| Formula | Space group | Method | Remark | Result | measured |
|---|---|---|---|---|---|
| Ba3Ti4F18 | R3 | r2SCAN | - | density 4.35 g cm⁻³; decomposition energy ΔEd (compound minus competing phases) -8 meV per atom; cohesive energy Ec 5.48 eV atom⁻¹ | - |
| Zn₄ThBaSi₄ | P4/mmm | r2SCAN+rVV10 | - | enthalpy of formation -0.37 eV atom⁻¹ | - |
| Sn₄In₂Au₃ | I-4m2 | r2SCAN | - | modulus of elasticity in shear 12 GPa; modulus of elasticity 34 GPa | - |
| NOCl2 | P21 | PBE+D3 | - | density 1.82 g cm⁻³ | - |
| RbMn3CrO8 | Cm | r2SCAN+rVV10 | - | enthalpy of formation -2.22 eV atom⁻¹ | - |
| ScF₃ | Fd-3m | r2SCAN | - | magnetic moment 0.00 μB per atom | - |
| NbI₂ | I4/mmm | r2SCAN+rVV10 | the magnetic order is undecided | magnetic moment 0.33 μB per atom | - |
| cubic spinel Cr₂CuO₄ | - | PBE | - | maximum on-site magnetic moment 2.23 μ_B; magnetization 0.80 T; unsigned degree of spin polarisation at EF 100 %; FM stabilisation energy against the most favourable competing order 17 meV per magnetic atom | Cr2CuO4 (Fddd): ordered moment = 2.61 μB (for Cr, 2 K, neutron powder diffraction); Cr2CuO4 (spinel): saturation moment per atom = 0.103 μB (4 K) |
| TaMg₂N₃ | C2/c | HSE06 | - | enthalpy of formation -1.18 eV atom⁻¹ | - |
| Na2HgS2 | I4/mmm | r2SCAN | - | mean atomic volume 36.1 Å³ per atom | - |
| Nb7Rh | I4/mcm | PBE | - | density 8.71 g cm⁻³; decomposition energy ΔEd (compound minus competing phases) 156 meV per atom; cohesive energy Ec 6.82 eV atom⁻¹; electronic DOS g(EF) 1.28 per eV per atom | - |
| beta-In₂Se₃ | R-3m | PBE | - | calculated minimum direct energy gap 0.54 eV | smallest direct gap = 1.16 eV (β, in the basal plane, 300 K, optical absorption) |